{"formula": "Ga2NAs", "sg": "P-4m2", "xc": "revPBE", "volume [Å³ per atom]": 17.9}
{"formula": "L12 Pd₃Sc", "lab value": "volume = 15.79 Å³/atom (diffraction)", "xc": "PET-MAD-S 1.6 (machine-learned potential)", "volume [Å³ per atom]": 15.7}
{"formula": "AlB₃N₄", "sg": "Pmm2, orthorhombic", "xc": "PET-MAD-S 1.6 (machine-learned potential)", "remark": "doubtful: it includes the strain energy of another functional's geometry", "formation energy [eV per atom]": -0.98}
{"formula": "Al₂NiNb", "sg": "I-4m2, tetragonal", "xc": "LDA", "volume [Å³ per atom]": 14.1}
{"formula": "wurtzite AlN", "sg": "P6₃mc, hexagonal", "case": "biaxially strained by +2.4% in the (11-20) plane, cell otherwise fixed", "lab value": "unstrained AlN (2H, P63mc): band gap = 6.2 eV (300 K)", "xc": "PBE0@PBE", "theoretical band gap [eV]": 5.75}
{"formula": "GaBPSb", "sg": "P3m1, trigonal", "case": "-1.6% biaxial strain parallel to (10-10)", "xc": "HSE06@PBE", "theoretical smallest direct gap [eV]": 1.441}
{"formula": "GaIn₃PSb₃", "sg": "Amm2, orthorhombic", "xc": "r2SCAN", "density [g/cm³]": 5.410, "mean distance to the nearest neighbour [Å]": 2.617, "lattice constant a [Å]": 4.436, "lattice constant b [Å]": 8.902, "lattice constant c [Å]": 12.60, "mean distance from the P site to its 4 nearest neighbours [Å]": 2.606}
{"formula": "cubic Cr₂NiO₄", "case": "+3% biaxial strain parallel to (001)", "lab value": "unstrained Cr2NiO4 (spinel, Fd-3m): saturation moment per atom = 0.043 μB", "xc": "optB88-vdW", "net magnetic moment [μB per atom]": 0.57}
{"formula": "GaInCu₂O₄", "sg": "P-3m1, trigonal", "case": "uniaxial strain ε = +1% along [0001]", "xc": "HSE06+D3(BJ)", "theoretical smallest direct gap [eV]": 2.945}
{"formula": "Cu₂SeBr₂", "sg": "Pmmm, orthorhombic", "xc": "LDA", "volume [Å³ per atom]": 25.1}
{"formula": "trigonal Se", "sg": "P3221", "case": "+1.6% biaxial strain in the (0001) plane, other dimensions held", "xc": "optB88-vdW", "energy relative to the unstrained cell [meV/atom]": 1.288, "mean in-plane stress, positive in tension [GPa]": 0.560}
{"formula": "In₄PAs₃", "sg": "I2₁2₁2₁, orthorhombic", "xc": "PBEsol", "volume [Å³ per atom]": 27.3}
{"formula": "NiCuFe₆", "sg": "P4/mmm, tetragonal", "xc": "EAM (force field)", "shear modulus (Hill average) [GPa]": 64.68, "Young's modulus (Hill average) [GPa]": 170.7, "elastic constant C11 [GPa]": 277.4, "elastic constant C12 [GPa]": 62.30, "elastic constant C13 [GPa]": 136.9, "elastic constant C33 [GPa]": 192.9}
{"formula": "wurtzite InAs", "lab value": "InAs (cubic, F-43m): bulk modulus = 58 GPa", "xc": "PBE+D4", "bulk modulus [GPa]": 54}
{"formula": "SnSi₁₁", "sg": "P3m1, trigonal", "xc": "MACE-MPA-0 (machine-learned potential)", "volume [Å³ per atom]": 21.6}
{"formula": "beta-BiI", "lab value": "volume = 39.78 Å³/atom (diffraction)", "xc": "PET-OMAD-S+D3(BJ) (machine-learned potential)", "volume [Å³ per atom]": 35.7}
{"formula": "VMoS₄", "sg": "P-6m2, hexagonal", "case": "+2% biaxial strain parallel to (0001)", "xc": "PBE+D3(BJ)", "density of states within about 0.2 eV of the Fermi level [states/eV per atom]": 0.304, "spin polarisation near the Fermi level [%]": -50.36, "largest spin moment on one atom [μB]": 0.743, "energy relative to the unstrained cell [meV/atom]": 10.20, "mean in-plane stress, positive in tension [GPa]": 4.827}
{"formula": "Ni₂Pt₃Ge₂Si₃", "sg": "Cmmm, orthorhombic", "case": "at 4 gigapascals", "xc": "PBE+D3(BJ)", "density of states within about 0.2 eV of the Fermi level [states/eV per atom]": 0.411}
{"formula": "α-AlF₃", "sg": "R-3c, rhombohedral", "xc": "rSCAN", "mean electron effective mass [electron masses]": 0.55}
{"formula": "wurtzite H₄NF", "xc": "GW (G0W0 from PBE)", "theoretical smallest direct gap [eV]": 10.06}
{"formula": "FeVO4", "sg": "Immm", "lab value": "FeVO4 (P-1): ordered moment = 4.51 μB (for Fe, the largest of three sites, along the ellipse's major axis, at 2 K, by neutron diffraction)", "xc": "LAK", "largest spin moment on one atom [μB]": 3.858}
{"formula": "Ag₁₇La₂", "sg": "R-3m, rhombohedral", "xc": "PBEsol", "lowest optical phonon at the zone centre (negative if imaginary) [cm⁻¹]": 35.45}
{"formula": "BiScO₄", "sg": "I-4, tetragonal", "xc": "PBEsol", "shear modulus (Hill average) [GPa]": 4.75, "Young's modulus (Hill average) [GPa]": 12.03, "elastic constant C11 [GPa]": 19.42, "elastic constant C12 [GPa]": -1.21, "elastic constant C13 [GPa]": 6.19}
{"formula": "Rb3CuO2", "sg": "R-3c", "case": "+2.25% shear strain between [0001] and [11-20]", "xc": "PBE", "mean distance to the nearest neighbour [Å]": 2.361, "shortest distance from Cu to its first shell of neighbours [Å]": 1.820, "longest distance from Cu to its first shell of neighbours [Å]": 1.820}